- GeS2 [Pc], Si at the Ge position (site 5 of 6), 1 in 12: DD-r²SCANH computed largest energy gap near the Fermi level 4.203 eV, computed energy separation between the highest filled and lowest empty states 4.203 eV [experiment: undoped GeS2 (amorphous): optical gap 3.07 eV (298 K, Tauc gap)]
- MgCd3Te4 [Amm2], Bi at the Cd position (site 1 of 2), 8.33% Bi: GW (G0W0 from r²SCAN) computed largest energy gap near the Fermi level 0.975 eV, computed energy separation between the highest filled and lowest empty states 0.598 eV
- Li4Cl3Br [Pm-3m], Ag at the Li position (next to 6 Cl), 1 in 16: HSE06 computed largest energy gap near the Fermi level 5.791 eV, computed energy separation between the highest filled and lowest empty states 5.791 eV
- ScCuSe2 [P2/m], Te substituting for Se (next to 2 Cu and 3 Sc), 1 in 16: HSE06 computed largest energy gap near the Fermi level 0.996 eV, computed energy separation between the highest filled and lowest empty states 0.996 eV
- PdGeS3 [C2/m], Pt at the Pd position, 25% Pt: HSE06 computed largest energy gap near the Fermi level 2.191 eV, computed energy separation between the highest filled and lowest empty states 2.191 eV
- Tl2PbZrSe4 [C2/c]: HSE06 computed largest energy gap near the Fermi level 1.181 eV, computed energy separation between the highest filled and lowest empty states 1.181 eV
- CdZnSn2As4 [I-4]: r²SCANh computed largest energy gap near the Fermi level 0.679 eV, computed energy separation between the highest filled and lowest empty states 0.679 eV
- CdHg3Te4 [P-4m2], neutral Te vacancy (next to 2 Cd and 2 Hg), 32-atom cell: r2SCAN computed largest energy gap near the Fermi level 0.525 eV, computed energy separation between the highest filled and lowest empty states 0.525 eV
- CdTe, Ni at the Cd position, 1 in 16: PBEsol (remark: doubtful: the cell isn't fully relaxed) computed largest energy gap near the Fermi level 0.274 eV, computed energy separation between the highest filled and lowest empty states 0.000 eV [experiment: undoped CdTe (F-43m): band gap 1.44 eV (298 K)]
- ZrS2I2 [C2/m]: r²SCAN+D3(BJ) computed largest energy gap near the Fermi level 1.587 eV, computed energy separation between the highest filled and lowest empty states 1.587 eV
- TaMoSe4, Cl substituting for Se (next to 3 Ta) in a sheet, 1 in 24: HSE06 computed largest energy gap near the Fermi level 1.106 eV, computed energy separation between the highest filled and lowest empty states 0.000 eV
- Ga3PAs2 [P3m1], neutral Ga vacancy (site 4 of 6), 36-atom cell: r2SCAN (remark: doubtful: a missing or small moment may come from starting with too little spin, or none) computed largest energy gap near the Fermi level 0.765 eV, computed energy separation between the highest filled and lowest empty states 0.000 eV
- 3R-MoS2 [R3m], As at the S position (site 1 of 2), 3.12% As: HSE06+D3(BJ) computed largest energy gap near the Fermi level 1.029 eV, computed energy separation between the highest filled and lowest empty states 0.000 eV
- trirutile-type MgBi2O6, Co at the Bi position, 1 in 8: PBE0-1/3 computed largest energy gap near the Fermi level 1.872 eV, computed energy separation between the highest filled and lowest empty states 1.872 eV, cell spin magnetic moment 2 Bohr magnetons, largest atomic spin magnetic moment 2.098 Bohr magnetons [experiment: undoped MgBi2O6 (trirutile, P42/mnm): band gap 1.66 eV (powder, UV-Vis diffuse reflectance)]
- RbAgSe3 [C2/c]: HSE06 computed largest energy gap near the Fermi level 1.282 eV, computed energy separation between the highest filled and lowest empty states 1.282 eV
- NaAg3S2 [Fd-3m], neutral Ag-on-Na antisite, 24-atom cell: GW (G0W0 from HSE06) computed largest energy gap near the Fermi level 1.205 eV, computed energy separation between the highest filled and lowest empty states 1.205 eV
- RaPdO2 [Cmcm], neutral Pd vacancy, 32-atom cell: r²SCANh (remark: doubtful: the moment doesn't fit the electron count, so bands are partly filled on this k-mesh) computed largest energy gap near the Fermi level 1.126 eV, computed energy separation between the highest filled and lowest empty states 0.000 eV, cell spin magnetic moment 1 Bohr magnetons, largest atomic spin magnetic moment 0.287 Bohr magnetons
- Pb2ZrTiO6 [Cm], N at the O position (next to 2 Zr), 1 in 18: r²SCAN+rVV10 computed largest energy gap near the Fermi level 1.556 eV, computed energy separation between the highest filled and lowest empty states 0.752 eV
- Ca4PAsBr2 [P2/m], Cl at the Br position (site 2 of 2), 1 in 8: vdW-DF computed largest energy gap near the Fermi level 1.667 eV, computed energy separation between the highest filled and lowest empty states 1.667 eV
- SbS2 [C2/m], Te at the Sb position (site 2 of 2), 1 in 12: GAM computed largest energy gap near the Fermi level 0.894 eV, computed energy separation between the highest filled and lowest empty states 0.000 eV
- InGa3AsSb3 [Pmm2]: HSEsol computed largest energy gap near the Fermi level 0.277 eV, computed energy separation between the highest filled and lowest empty states 0.277 eV
- CrZnSF5 [P1], neutral Cr antisite on the Zn site (3-fold site), 32-atom cell: HSE06 computed largest energy gap near the Fermi level 2.107 eV, computed energy separation between the highest filled and lowest empty states 2.107 eV, cell spin magnetic moment 14 Bohr magnetons, largest atomic spin magnetic moment 2.705 Bohr magnetons
- CaLaCuSe2Te [Cmcm], As at the Te position, 1 in 6: HSE06 (remark: doubtful: the k-mesh, or the interpolation on it, may be too coarse) computed largest energy gap near the Fermi level 1.071 eV, cell spin magnetic moment 1 Bohr magnetons, largest atomic spin magnetic moment 0.254 Bohr magnetons
- ZrSn2O6 [P-31m]: HSE06 computed largest energy gap near the Fermi level 5.113 eV, computed energy separation between the highest filled and lowest empty states 5.113 eV